Simulation summary

MgZnTe2 [P-4m2], -4.5% biaxial strain in the (001) plane, other dimensions held; LAK; calculated band gap Eg: 2.5 eV
ScAl2N3 [P3m1, no. 156], +3% strain along the [0001] axis, no transverse cell relaxation; PBE0; calculated band gap Eg: 4.8 eV
HgAl2Te4 [I-4]; HSE06@PBE; calculated band gap Eg: 1.8 eV
MgHgSeTe [R3m, no. 160]; r²SCAN0; calculated band gap Eg: 1.9 eV
PbFBr [P4/nmm, no. 129], in the unit cell of BaFBr; HSE; calculated band gap Eg: 3.4 eV
LiAlSi [F-43m, no. 216], at p = 2.5 GPa; rSCAN; calculated band gap Eg: 0.3 eV
CaCN2 [R-3m], +0.8% biaxial strain in the (0001) plane; HSE06@PBE; calculated band gap Eg: 4.7 eV
rutile SnO2, uniaxial [001] strain of +0.5%; r²SCAN; calculated band gap Eg: 1.6 eV [experiment: unstrained SnO2 (rutile, P42/mnm): band gap 3.5 eV]
CuAu-ordered Ga2PAs, (001) plane strained biaxially by +1.5%; PBE+D3(BJ); calculated band gap Eg: 0.9 eV [experiment: unstrained Ga2PAs (alloy, F-43m): band gap 2.0 eV (300 K)]
InBN2 [P-4m2, no. 115]; HSE; calculated band gap Eg: 2.0 eV
Ta3TiC4 [Pm-3m, no. 221]; r²SCAN; calculated band gap Eg: 0.0 eV
GaAs, uniaxial [001] strain of +3%; PBE0; calculated band gap Eg: 1.7 eV [experiment: unstrained GaAs (cubic, F-43m): band gap 1.4 eV (298 K)]
antifluorite Na2S [Fm-3m, no. 225], (001) plane strained biaxially by -2%; DFT-LDA; calculated band gap Eg: 2.4 eV
YScAlN3 [P3m1], -3% biaxial strain in the (0001) plane, other dimensions held; RPBE; calculated band gap Eg: 0.2 eV
vacancy-ordered double perovskite Rb2SnCl6; HSE06@PBE; calculated band gap Eg: 3.9 eV [experiment: optical gap 4.42 eV (powder, diffuse reflectance)]
Li2SiN2 [I4/mmm, no. 139]; GW (G0W0@PBE); calculated band gap Eg: 2.2 eV
Mo, +1.5% shear deformation between [110] and [001]; r²SCAN; calculated band gap Eg: 0.0 eV [experiment: unstrained Mo (Im-3m): band gap 0 eV (a metal, no gap)]
CsCl [Fm-3m, no. 225], in the unit cell of RbCl; HSE06@PBE; calculated band gap Eg: 6.3 eV [experiment: unstrained CsCl (CsCl type, Pm-3m): band gap 8.3 eV (mostly low-temperature values)]
zinc-blende BP [F-43m], at 3 GPa; GW (G0W0@PBE); calculated band gap Eg: 1.9 eV [experiment: BP (adamantine, F-43m) at ambient pressure: band gap 2.0 eV (300 K)]
TiAu [P4/nmm], on the lattice of TiCu; revPBE; calculated band gap Eg: 0.0 eV
AlSb; GGA-PBE; calculated band gap Eg: 1.2 eV [experiment: band gap 1.58 eV (sphalerite, 300 K, indirect)]
PbZnS2 [P-4m2, no. 115], in the unit cell of CdZnS2; GGA-PBEsol (remark: doubtful: the gap is so narrow that the bands may be crossed or inverted); calculated band gap Eg: 0.0 eV
AlB2-type MgB2; RPBE; calculated band gap Eg: 0.0 eV [experiment: band gap 0 eV (a metal, no gap)]
B3 AgBr; PBE0; calculated band gap Eg: 2.6 eV [experiment: AgBr (Fm-3m): band gap 2.5 eV (powder, UV-vis diffuse reflectance)]